Calculated properties

| Formula | Symmetry | System | Functional | Calculated band gap E_g [eV] | experiment |
|---|---|---|---|---|---|
| ordered Ti0.5Hf0.5O2 | Cmmm | - | revTPSS | 2.18 | Ti0.5Hf0.5O2 (orthorhombic, Pbcn): optical gap = 3.42 eV (nanostructure, nanocrystalline sputtered film, allowed indirect transition, optical transmission) |
| Cs2CuNbSe4 | Fddd | at 1 GPa | HSEsol | 2.51 | - |
| zinc-blende AlN | - | - | DFT-HSE06 | 4.62 | band gap = 5.34 eV (zincblende) |
| ordered Zr0.5Ti0.5O2 | Pmmn | - | PBEsol0 | 4.50 | Zr0.5Ti0.5O2 (alloy, Pbcn): band gap = 3.65 eV (diffuse reflectance at room temperature) |
| SiO2 | Ima2 | - | HSE06@PBE | 7.46 | SiO2 (quartz, P3121): band gap = 9.0 eV (approximate) |
| Ca2AuSbS4 | Pmmm | at 1.5 GPa | DFT-PBEsol | 0.00 | - |
| Si3CGe2 | Imm2 | - | DFT-PBE | 0.00 | - |
| InSc3O6 | Cm | +2.4% equibiaxial strain in (010) | PW91 | 3.24 | - |
| Ag5CuSn6 | P-3m1 | -1.5% equibiaxial strain in (0001) | LDA (VWN) | 0.00 | - |
| Ge2Si | C2/m | +0.5% equibiaxial strain in (001) | GW (G0W0@PBEsol) | 0.83 | - |
| Y2HfGeO7 | Cm | - | HSE06@PBE | 6.07 | - |
| spinel MnCr2O4 | - | lattice parameters set to CuCr2O4 values | HSEsol | 3.39 | unstrained MnCr2O4 (Fd-3m): band gap = 2.5 eV (single crystal, 10 K, optical conductivity onset from reflectivity) |